compound	symmetry	functional	remark	result	experiment
Mn₃Ni₃Sn₂	R3m	DFT-r2SCAN	-	net moment 0.00 μB per atom	Ni1.5Mn1.5Sn (alloy, Fm-3m): saturation moment per atom 1 μB (3 K, SQUID M(H) extrapolated from 7 T to zero field)
C10H18CdO9	C2/c	r2SCAN+rVV10	-	field gradient Vzz (Cd) 1.96 ×10²¹ V/m²; field gradient's asymmetry (Cd) 0.40	-
SrPt2P	P6222	DFT-r2SCAN	metallic, and in good metals electrons carry most of the heat	bulk over shear modulus 3.98; longitudinal sound speed 3.92 km/s; transverse sound speed 1.70 km/s; mean sound speed 1.92 km/s; Debye temperature 211 K; minimum lattice thermal conductivity 0.56 W/(m K)	-
rubidium hexafluorosilicate	Fm-3m	GW (G0W0 from r2SCAN)	-	calculated least direct gap 12.51 eV; quasiparticle weight at valence top 0.83; quasiparticle weight at conduction bottom 0.91; calculated band gap with spin-orbit coupling 12.50 eV; calculated least direct gap with spin-orbit coupling 12.50 eV	-